Simulation summary

Q: What does HSE give for Rb4InI5 [I4]?
A: The calculated direct band gap is 3.51 eV, the bandgap calculated with spin–orbit coupling (SOC) is 3.41 eV and the calculated spin-orbit-corrected direct band-gap energy is 3.41 eV.

Q: What does HSE give for calcium lanthanum titanium oxide (CaLa<sub>2</sub>TiO<sub>6</sub>) [P2<sub>1</sub>/c]?
A: The calculated direct band gap is 5.03 eV and the bandgap calculated with spin–orbit coupling (SOC) is 4.98 eV.

Q: What does HSE give for (C<sub>10</sub>H<sub>10</sub>N<sub>2</sub>)(C<sub>4</sub>O<sub>4</sub>) [P-1]?
A: The calculated direct band gap is 3.27 eV and the bandgap calculated with spin–orbit coupling (SOC) is 3.27 eV.

Q: What does GW (G₀W₀@r2SCAN) give for bismuth magnesium oxide (Bi<sub>4</sub>MgO<sub>8</sub>) [P-1]?
A: The calculated direct band gap is 2.06 eV, the Z<sub>VBM</sub> is 0.74, the renormalisation factor Z at the conduction-band minimum is 0.76, the bandgap calculated with spin–orbit coupling (SOC) is 1.91 eV and the calculated spin-orbit-corrected direct band-gap energy is 2.04 eV.

Q: What does HSE give for C<sub>12</sub>H<sub>10</sub>N<sub>2</sub>O<sub>4</sub>S [P-1]?
A: The calculated direct band gap is 3.14 eV and the bandgap calculated with spin–orbit coupling (SOC) is 3.06 eV.

Q: What does HSE give for Hg2Zn2OF6 [Fd-3m]?
A: The calculated direct band gap is 2.57 eV, the bandgap calculated with spin–orbit coupling (SOC) is 2.34 eV and the calculated spin-orbit-corrected direct band-gap energy is 2.34 eV.

Q: What does HSE give for magnesium mercury telluride (MgHg<sub>3</sub>Te<sub>4</sub>) [P-43m]?
A: The calculated direct band gap is 0.77 eV, the bandgap calculated with spin–orbit coupling (SOC) is 0.47 eV and the calculated spin-orbit-corrected direct band-gap energy is 0.47 eV.

Task: estimate the r2SCAN+rVV10 result for C<sub>22</sub>H<sub>16</sub>F<sub>6</sub>O<sub>2</sub>S<sub>2</sub> [P-1].
Answer: calculated direct band gap 2.41 eV

Q: What does HSE give for Zn4CsSb3O12 [R3]?
A: The calculated direct band gap is 3.74 eV, the bandgap calculated with spin–orbit coupling (SOC) is 3.51 eV and the calculated spin-orbit-corrected direct band-gap energy is 3.70 eV.

Task: estimate the HSE result for C<sub>15</sub>H<sub>20</sub>O<sub>4</sub>S [P-1].
Answer: calculated direct band gap 4.81 eV and bandgap calculated with spin–orbit coupling (SOC) 4.73 eV

Task: estimate the r2SCAN+rVV10 result for potassium thallium sulfide (K<sub>2</sub>Tl<sub>2</sub>S<sub>3</sub>) [C2/m].
Answer: calculated direct band gap 0.95 eV and bandgap calculated with spin–orbit coupling (SOC) 0.77 eV

Task: estimate the HSE result for CH8N3O3P [P21].
Answer: calculated direct band gap 7.44 eV and bandgap calculated with spin–orbit coupling (SOC) 7.29 eV

Task: estimate the HSE result for copper indium telluride (CuInTe<sub>2</sub>) [Pmn2<sub>1</sub>].
Answer: calculated direct band gap 0.36 eV, bandgap calculated with spin–orbit coupling (SOC) 0.24 eV and calculated spin-orbit-corrected direct band-gap energy 0.24 eV
Measurements on CuInTe2 (I-42d) find a band gap of 0.95 eV.

Q: What does HSE give for RbGaBP<sub>2</sub>O<sub>8</sub>(OH) [P2<sub>1</sub>/c]?
A: The calculated direct band gap is 6.92 eV and the bandgap calculated with spin–orbit coupling (SOC) is 6.90 eV.

Q: What does HSE give for BiAsN [C2/m]?
A: The calculated direct band gap is 0.36 eV, the bandgap calculated with spin–orbit coupling (SOC) is 0.16 eV and the calculated spin-orbit-corrected direct band-gap energy is 0.35 eV.

Q: What does r2SCAN+rVV10 give for thallium lanthanum scandium telluride (Tl<sub>3</sub>La<sub>2</sub>ScTe<sub>6</sub>) [C2/m]?
A: The calculated direct band gap is 1.26 eV and the bandgap calculated with spin–orbit coupling (SOC) is 0.69 eV.

Task: estimate the r²SCAN result for Na2ZnInF8 [P2/m].
Answer: calculated direct band gap 0.60 eV

Task: estimate the GW (G₀W₀@r2SCAN) result for K4Ru2OCl10 [I4/mmm].
Answer: calculated direct band gap 2.31 eV, Z<sub>VBM</sub> 0.69, renormalisation factor Z at the conduction-band minimum 0.69, bandgap calculated with spin–orbit coupling (SOC) 2.24 eV and calculated spin-orbit-corrected direct band-gap energy 2.26 eV

Task: estimate the r2SCAN+rVV10 result for cadmium iodide (CdI<sub>2</sub>) [R-3m].
Answer: calculated direct band gap 2.87 eV and bandgap calculated with spin–orbit coupling (SOC) 2.41 eV
In experiments on CdI2 (P63mc), the smallest direct gap is 3.8 eV (at an unstated temperature, by optical reflectivity, on a single crystal). In experiments on CdI2 (hexagonal), the band gap is 3.47 eV.

Task: estimate the HSE result for Ba<sub>2</sub>NBr [R3m].
Answer: calculated direct band gap 2.26 eV and bandgap calculated with spin–orbit coupling (SOC) 2.24 eV

Task: estimate the HSE result for CsTaB<sub>2</sub>O<sub>6</sub> [Pmn2<sub>1</sub>].
Answer: calculated direct band gap 5.27 eV, bandgap calculated with spin–orbit coupling (SOC) 4.93 eV and calculated spin-orbit-corrected direct band-gap energy 5.22 eV

Task: estimate the HSE result for Pr2O2Se [P-3m1] (remark: 4f levels left out).
Answer: calculated direct band gap 3.67 eV

Q: What does HSE give for Ni<sub>3</sub>Sn<sub>2</sub>V(PO<sub>4</sub>)<sub>6</sub> [R3]?
A: The calculated direct band gap is 2.69 eV and the bandgap calculated with spin–orbit coupling (SOC) is 2.56 eV.

Q: What does HSE give for chromium protactinium oxide (CrPaO<sub>4</sub>) [Pbcn]?
A: The calculated direct band gap is 4.26 eV and the bandgap calculated with spin–orbit coupling (SOC) is 4.00 eV.